Simulation summary

At the HSE03 level, Te_Se (next to 2 Hf and 1 V) in a sheet of HfVS2Se2 (1 of 12 replaced) shows an average DOS within approximately ±0.4 eV of the Fermi level of 0.171 states/eV per atom, a spin polarisation of the electronic states near the Fermi level of 26.34 %, a total spin magnetic moment of the cell of 7.878 μ_B and a maximum spin magnetic moment on a single atom of 1.692 μ_B.

At the MACE-MPA-0 (machine-learned potential) level, tetragonal LaIr2SnSb [P4/nmm] shows a modulus of rigidity (Hill average) of 27.08 GPa, a modulus of elasticity (Hill average) of 75.57 GPa, a second-order elastic constant C11 of 154.8 GPa, a second-order elastic constant C12 of 75.03 GPa, a second-order elastic constant C13 of 120.0 GPa and a second-order elastic constant C33 of 191.5 GPa.

According to r2SCAN meta-GGA, monoclinic Li2ScMnS4 [P2/m] has an average DOS within approximately ±0.4 eV of the Fermi level of 0.202 states/eV per atom, a spin polarisation of the electronic states near the Fermi level of 99.58 % and a maximum spin magnetic moment on a single atom of 3.920 μ_B.

According to rSCAN, Al_In⁰ in orthorhombic In2GaAl4P7 [Imm2] (28-atom cell, μi = μi(pure element)) (remark: doubtful: it includes the strain energy of another functional's geometry) has a formation energy of -0.81 eV.

As measured, Na (Im-3m) has a mean surface energy of 0.28 J/m². At the DFT (PBEsol) level, the (111) facet of bcc sodium (4.8-Å-thick slab) shows a surface formation energy of 0.26 J m-2.

At the DFT (PBEsol) level, tetragonal Cs2GeF2Cl4 [I4/mmm] shows a heat of formation of -1.93 eV atom⁻¹.

At the GAM level, a (001) thin film of HfSnO4 (about 10 Å thick, orientation given in the ordered crystal's axes, with selenium in place of the outermost oxygen) shows a theoretical min. direct gap of 0.350 eV.

According to r2SCAN+rVV10, Va_Sr⁰ (6-fold site) in rhombohedral Sr4NiO6 [R-3c] (44 atoms per supercell) has a total spin magnetic moment of the cell of 2 μ_B and a maximum spin magnetic moment on a single atom of 0.252 μ_B.

At the DFT (PBEsol) level, the (010) surface of Y7Pd2Se2 [Imm2] (22.7 Å film) shows a surface formation energy of 1.48 J m-2.

At the DFT (PBEsol) level, Ru_Si⁰ in monoclinic Ru2Si [C2/m] (36-atom simulation cell, Si-rich chemical potentials) shows a formation energy of 3.69 eV.

At the DFT (PBEsol) level, monoclinic Co7NiSiGe3 [Pm] shows an average DOS within approximately ±0.4 eV of the Fermi level of 1.012 states/eV per atom, a spin polarisation of the electronic states near the Fermi level of -14.28 % and a maximum spin magnetic moment on a single atom of 0.487 μ_B.

According to PBEsol+U+SOC, the (010) facet of orthorhombic DyMoB4 [Pbam] (11.6-Å-thick slab) has a workfunction of 4.30 eV.

According to DFT (PBEsol), the (100) surface of TeSe5 [C2] (10.5 Å film) has a theoretical min. direct gap of 0.867 eV.

At the r2SCAN+D3(BJ) level, a sheet of BiTe2Br4 [P-1] (2 layers) shows an E_vac − E_VBM of 6.78 eV.

According to HSE06 hybrid DFT, Ni substituting for Pd (next to 4 In, 6 Pd and 4 Zn) in Pd3ZnIn2 [P4/mmm] (1 in 12) has an average DOS within approximately ±0.4 eV of the Fermi level of 0.301 states/eV per atom.

At the HSE06 hybrid DFT level, Va_O⁰ (6-fold site) in tetragonal Sr2NiTaO6 [I4/m] (40-atom cell, μi = μi(pure element)) (remark: doubtful: it includes the strain energy of another functional's geometry) shows a formation energy of 1.56 eV.

According to r2SCAN meta-GGA, the (100) facet of tetragonal Cu5Al2Si [I4/mmm] (9.4-Å-thick slab) (remark: doubtful) has an average DOS within approximately ±0.2 eV of the Fermi level of 0.364 states/eV per atom.

According to HSE06 hybrid DFT, tetragonal MoIr2 [I41/amd] has a theoretical Eg of 0.00 eV.

At the DFT-LDA level, orthorhombic HfGaAl2 [Fmmm] shows an average DOS within approximately ±0.4 eV of the Fermi level of 0.307 states/eV per atom.

According to HSE06 hybrid DFT, a rhenium atom occupying a tin lattice site in Cu2ZnSnSe4 (copper zinc tin selenide) [I-42m] (1 out of 5) has a substitutional energy of 2.52 eV.

At the DFT (PBEsol) level, Au_Ni in tetragonal RuPt2NiAl4 [I4/mmm] (1 of 4 replaced) shows a substitutional energy of 0.74 eV.

According to SCAN+rVV10, Mo_Zr in monoclinic ordered Zr0.5Ti0.5Te2 [P2/m] (1 of 4 replaced) has an average DOS within approximately ±0.4 eV of the Fermi level of 0.343 states/eV per atom, a spin polarisation of the electronic states near the Fermi level of 14.17 %, a total spin magnetic moment of the cell of 2.763 μ_B and a maximum spin magnetic moment on a single atom of 2.104 μ_B.

At the AM05 level, the (100) facet of tetragonal HfCuSiAs [P4/nmm] (3.6-Å-thick slab) shows a workfunction of 4.56 eV.

Measurements on In0.6Al0.4P (alloy, P63mc) find a band gap of 2.23 eV (nanostructure, 300 K, photoluminescence). According to HSE06 hybrid DFT, the (010) facet of monoclinic ordered In0.6Al0.4P [C2/m] (7.5-Å-thick slab) has a theoretical Eg of 0.00 eV.

According to rev-vdW-DF2, the (010) facet of orthorhombic Cs2LiSb [Cmcm] (17.5-Å-thick slab) has an electron affinity (EA) of 2.21 eV.

According to DFT (PBEsol), Ag3Cu4 [R-3m] has a B0 of 140 GPa.

According to r2SCAN meta-GGA, monoclinic ordered Hf0.8Zr0.2Se2 [C2/m] has a directionally averaged hole effective mass (harmonic mean) of 0.271 m0.

According to PBEsol0, Va_Se⁰ in monoclinic ordered GeSe0.25Te0.75 [Cm] (32 atoms per supercell) (remark: doubtful) has a theoretical largest spacing between adjacent energy levels near the Fermi level of 0.844 eV and a theoretical HOMO-LUMO energy gap ΔEHL of 0.844 eV.

At the HSE03 level, the (110) surface of CoPt2 [I4/mmm] (7.6 Å film) shows a workfunction of 4.96 eV.

According to r2SCAN meta-GGA, the (010) surface of Zr2NiCu [P21/m] (4.1 Å film) has a workfunction of 3.91 eV.

According to r2SCAN+rVV10, Ga_Hg in orthorhombic ordered Cd0.75Hg0.25Se [Pmn21] (1 of 4 replaced) (remark: doubtful: it includes the strain energy of another functional's geometry) has a substitutional energy of -0.11 eV.

At the r2SCAN meta-GGA level, tetragonal Ta8VCr3Fe4 [P4/mmm] (remark: doubtful) shows a magnetization M of 0.26 μB/atom.